At the hybrid DFT (HSE06) level, MnFe2Al (I4/mmm) shows a magnetic moment per atom of 0.00 μB per atom. In the lab, MnFe2Al (Fm-3m) shows a saturation moment per atom of 0.295 μB (spontaneous magnetisation).
At the LAK level, ordered Si1.5Ge0.5C (No. 156) (under an applied pressure of 1.5 GPa) shows a theoretical energy gap of 0.00 eV.
At the revPBE level, intermetallic MnPdAgIn (No. 216) shows a volume per atom of 17.8 Å^3/atom.
According to DFT (PBEsol), intermetallic TaW3 (No. 223) (-2% (110) biaxial strain) has a volume per atom of 16.1 Å^3/atom.
According to PET-OMat-S (machine-learned potential), FeCoB (Amm2) (+3% uniaxial strain along [100], other dimensions held) has a ΔE vs. the undeformed cell of 9.542 meV atom⁻¹ and an axial stress under uniaxial loading (tensile positive) of 11.02 GPa.
According to DFT (PBEsol), a freestanding sheet of Ge5SiP6 has a conduction-band effective mass of 0.26 m₀.
According to DFT (PBEsol), hafnium tin selenide (HfSnSe4) (No. 88) has a formation energy of -0.70 eV/atom.
At the DFT (PBEsol) level, C14 Laves phase NbFe2 shows a theoretical energy gap of 0.00 eV.
At the HSE06@PBE level, lithium hydride (No. 225) shows a theoretical energy gap of 3.98 eV.
According to DFT (r2SCAN), antifluorite potassium hexachlororhenate(IV) (remark: not the ground state) has a magnetic moment per atom of 0.33 μB per atom.
According to GFN1-xTB (tight binding), ordered MoS1.5Se0.5 (No. 31) (-3% (010) biaxial strain) (remark: doubtful: it relaxed to a cell whose proportions differ from the given one's by over 8%) has a volume per atom of 17.5 Å^3/atom.
According to DFT (PBEsol), platinum indium phosphide (Pt5InP) (No. 123) (under biaxial strain of +1.5% in the (001) plane, other dimensions fixed) has a density of states within about 0.2 eV of the Fermi energy of 0.176 states/eV per atom, a ΔE vs. the undeformed cell of 10.82 meV atom⁻¹ and a direction-averaged in-plane stress σip (positive for tension) of 7.343 GPa.
At the DFT (PBE) level, IrCo2 (P-3m1) (remark: not the ground state) shows a density of states within about 0.2 eV of the Fermi energy of 1.290 states/eV per atom, a mean carrier speed at the Fermi energy of 3.209 10⁵ m/s, a spin polarisation near the Fermi level of -17.76 % and a maximum site-projected spin moment of 1.689 μ_B.
At the DFT (r2SCAN) level, dhcp Al (P63/mmc) (started as P63/mmc) shows a bulk modulus B0 of 92 GPa. As measured, Al (Fm-3m) has a bulk modulus of 70 GPa.
According to hybrid DFT (HSE06), scandium indium aluminum nitride (Sc2InAlN4) (No. 47) has a theoretical energy gap of 2.01 eV.
According to DFT (PBE), BaGaGeH (No. 156) (+4.5% (11-20) biaxial strain) has a ΔE vs. the undeformed cell of 22.60 meV atom⁻¹ and a direction-averaged in-plane stress σip (positive for tension) of 3.373 GPa.
At the DFT (PBEsol) level, ZnMnSeTe (No. 6) shows a theoretical density of 6.645 g/cm³, a mean NN distance of 2.676 Å, a cell parameter a of 6.656 Å, a cell parameter along the b axis of 3.833 Å, a lattice constant c of 6.763 Å and an angle between the a and c axes of the conventional cell of 108.7 deg.
According to DFT (PBEsol), intermetallic ZrNi3 (No. 221) (lattice fixed to that of TiNi3) has a mean NN distance of 2.518 Å and a mean bond length between the Zr site and its 12 nearest neighbours of 2.518 Å.
At the PET-OMAD-S+D3(BJ) (machine-learned potential) level, In3GaSe2S2 (P3m1) shows a volume per atom of 24.9 Å^3/atom.
According to PET-OMat-S (machine-learned potential), hafnium titanium vanadium nitride (Hf2Ti2VN5) (No. 107) has a formation energy of -1.62 eV/atom.
At the DFT (PBEsol) level, TiCoSi (P-62m) (+1% uniaxial strain along [1-100]) shows a mean transverse strain ε_trans of -0.283 %.
According to GW (G₀W₀@PBE), ScAlN2 (P4/mmm) (+1% biaxial strain in the (110) plane) has a theoretical energy gap of 1.72 eV.
At the SevenNet-0 (machine-learned potential) level, NbZrTiO6 (P3m1) (remark: without LO-TO splitting) shows a maximum zone-center phonon frequency (no LO-TO splitting) of 466 1/cm.
According to SevenNet-0 (machine-learned potential), InGaAlAs3 (P3m1) (+1.5% uniaxial strain along [11-20]) has a min. optical phonon freq. at Γ (imag. as negative) of 42.93 1/cm.